First-principles data

## α-GeSe, ultrathin sheet, 3 layers
PW91 results
E_vac − E_VBM: 4.58 eV
observed: GeSe (orthorhombic (GeS-type, Pnma)): ionisation energy 5.47 eV (photoemission)

## zinc blende GaP(110) surface in #216, 11.7 Å film
DFT-PBE results
E_vac − E_VBM: 5.33 eV
observed: ionisation energy 5.95 eV ((110) face)

## ordered Sn₀.₅Ge₀.₅Bi₂Te₄ in #8, ultrathin sheet, 1 layer
HSE06@PBE results
remark: doubtful
E_vac − E_VBM: 5.28 eV

## ordered Ga₀.₅Al₀.₅As(010) surface in #8, 10.0 Å film
HSE06@PBE results
E_vac − E_VBM: 5.66 eV

## B₂NP(112̄0) surface in #156, 7.2 Å film
HSE06@PBE results
E_vac − E_VBM: 5.28 eV

## hexagonal CdTe(101̄0) surface, 7.9 Å film
DFT-PBEsol results
E_vac − E_VBM: 5.29 eV
observed: CdTe (F-43m): ionisation energy 5.7 eV

## SiWN2 in P3m1, (11-20) surface, 4.3 Å film
DFT-PBE results
E_vac − E_VBM: 4.23 eV

## GeSi₂N₄(010) surface in #11, 6.0 Å film
HSE06@PBE results
E_vac − E_VBM: 7.03 eV

## BeGePAs(112̄0) surface in #160, 7.5 Å film
DFT-PBEsol results
E_vac − E_VBM: 5.11 eV

## MgZr₂O₅(001) surface in #63, 10.4 Å film
DFT-PBE results
E_vac − E_VBM: 5.39 eV

## Al₂O₃(112̄0) surface in #160, 10.6 Å film
HSE06@PBE results
E_vac − E_VBM: 8.05 eV

## cubic diamond (C), (111) face, 10.3 Å film, hydrogen-capped
DFT-PBEsol results
E_vac − E_VBM: 3.58 eV

## rock salt AgCl(001) surface, 13.6 Å film
TPSS results
E_vac − E_VBM: 5.37 eV
observed: AgCl (Fm-3m): ionisation energy 6 eV (photoemission threshold)

## PtPI in #156, ultrathin sheet, 1 layer
PBE+D3(BJ) results
remark: doubtful
E_vac − E_VBM: 4.44 eV

## Pd3P2S8 in P-3m1, sheet, 1 layer
PBE0@PBE results
E_vac − E_VBM: 7.75 eV

## ordered Sn₀.₂₅Ge₀.₇₅Se in #11, ultrathin sheet, 2 layers
DFT (LDA) results
E_vac − E_VBM: 4.90 eV

## GeSb₂Se₄ in #160, ultrathin sheet, 1 layer
DFT (LDA) results
remark: doubtful
E_vac − E_VBM: 5.75 eV

## ordered AlAs₀.₅P₀.₅(112̄0) surface in #156, 9.8 Å film
DFT (LDA) results
E_vac − E_VBM: 5.74 eV

## rock-salt CaO in Fm-3m, (001) surface, 11.9 Å film
DFT-PBEsol results
E_vac − E_VBM: 4.11 eV

## MgTe(001) surface in #225, 11.9 Å film
TPSS results
E_vac − E_VBM: 5.07 eV

## InGaAlP₃(112̄0) surface in #156, 4.0 Å film
WC results
E_vac − E_VBM: 5.64 eV

## rutile TiO₂(001) surface in #136, 4.5 Å film
vdW-DF results
E_vac − E_VBM: 5.28 eV
observed: ionisation energy 7.36 eV (single crystal, (001) face, photoelectron spectroscopy)

## CsRbI2, (11-20) film, about 11 Å thick ({110} on the underlying cubic axes), with Na for the outermost Rb
DFT-PBE results
E_vac − E_VBM: 5.39 eV

## Na₄OBr₂(001) surface in #139, 14.5 Å film
HSE06@PBE results
E_vac − E_VBM: 5.43 eV